Calculated properties

Formula & Space group & System & Functional & Remark & Result & experimental value \\
\hline
hexagonal lithium peroxide & P63/mmc & (11-20)-oriented surface, film thickness 7.9 Å & HSE06@PBE & - & conduction band minimum below the vacuum level 1.90 eV & - \\
cadmium tin phosphide chalcopyrite & - & - & PBEsol & - & volume per atom 25.1 Å^3/atom & - \\
SnSSe & P63mc & 2D sheet, thickness of 2 layers & LDA & doubtful & conduction band minimum below the vacuum level 5.71 eV & - \\
Nb2W3C2N3 & P3m1 & O_{C} defect (site 2 of 2), 1/8 substitution & PBEsol & - & a-axis lattice constant 2.908 Å; unit cell dimension c 14.27 Å; mean distance between the dopant and its 6 nearest neighbours 2.239 Å; atomic volume change ΔΩ/Ω_0 -0.079 % & - \\
wolframite-type scandium tantalate & P2/c & neutral V_{O} defect (next to 2 Sc and 1 Ta), 24-atom host supercell & LDA & - & theoretical widest band gap in the vicinity of the Fermi level 2.837 eV; theoretical gap between the highest occupied and lowest unoccupied levels 0.772 eV & - \\
Mg2BrCl3 & C2/m & sheet, 1 layer & PBE+D3(BJ) & - & conduction band minimum below the vacuum level 2.25 eV & - \\
WMoS2Te2 & P3m1 & Sb_{S} defect (next to 3 Mo), x_Sb = 12.5% & rev-vdW-DF2 & - & a-axis lattice constant 3.373 Å; unit cell dimension c 13.32 Å; mean distance between the dopant and its 3 nearest neighbours 2.737 Å; atomic volume change ΔΩ/Ω_0 1.802 % & - \\
magnesia (MgO) & Fm-3m & - & PBE+D3(BJ) & - & theoretical bandgap 4.50 eV & band gap 7.77 eV (reflectance) \\
Ga6AsP4N & P1 & - & PBE+D3(BJ) & doubtful: it includes the strain energy of another functional's geometry & energy relative to the composition-weighted average of Ga3P2N and Ga3AsP2 in their Cc forms 33.39 meV per atom & - \\
w-boron nitride & - & (10-10)-oriented surface, film thickness 6.6 Å & WC & - & VBM depth below vacuum 5.78 eV & - \\
titanium(IV) sulfide (TiS2) & I-42d & (110)-oriented surface, film thickness 7.6 Å & HSE06 & doubtful: the cells may differ in a second way, such as a distortion that only some of them made, so their differences needn't come from the stated change & theoretical lowest direct bandgap 1.861 eV & - \\
chloromagnesite (magnesium dichloride) & - & 2D sheet, thickness of 2 layers & r²SCAN & - & VBM depth below vacuum 8.59 eV & - \\
PtNi3Si4 & R3 & - & r²SCAN & - & a-axis lattice constant 6.496 Å; unit cell dimension c 7.901 Å & - \\
Ga5As2Sb3 & R3m & (11-20) surface, 8.4 Å film & PBEsol & - & VBM depth below vacuum 4.72 eV & - \\
Lu8Te & P-62m & La_{Lu} defect (13-fold site), 1/24 substitution & PET-OMAD-S (machine-learned potential) & - & ΔE_sub -0.07 eV & - \\
Mg6AlSn & P-6m2 & - & PBEsol & - & near-Fermi-level density of states (DOS, window half-width ≈ 0.4 eV) 0.426 states/eV per atom & - \\
HfSn2S5Se & P3m1 & neutral Sn interstitial, 36-atom cell & PBE+D3(BJ) & - & theoretical gap between the highest occupied and lowest unoccupied levels 0.000 eV & - \\
Zn2STe & R3m & (11-20)-oriented surface, film thickness 4.0 Å & revTPSS & - & conduction band minimum below the vacuum level 2.86 eV & - \\
silver aluminium telluride (AgAlTe2) & Fdd2 & - & PBE & - & theoretical bandgap 1.04 eV & AgAlTe2 (I-42d): band gap 2.27 eV \\
TaNbN2 & Pc & - & SevenNet-0 (machine-learned potential) & - & aggregate shear-wave velocity V_S 3.595 km/s; Debye temperature from elastic constants 537.2 K & - \\
MoSeTe & C2/m & sheet, 2 layers & PBE+D3(BJ) & - & VBM depth below vacuum 4.86 eV & - \\
NbVN2 & P-6m2 & (11-20) surface, 8.6 Å film & PBE & - & work function Φ 4.03 eV & - \\
rock-salt SnTe & Fm-3m & (001) surface, 12.8 Å film & SCAN & - & theoretical bandgap 0.46 eV & bulk SnTe (Fm-3m): band gap 0.3 eV (0 K) \\
AgGaSeTe & P3m1 & (11-20) surface, 5.8 Å film & LDA & doubtful: the cells may differ in a second way, such as a distortion that only some of them made, so their differences needn't come from the stated change & theoretical bandgap 0.92 eV & - \\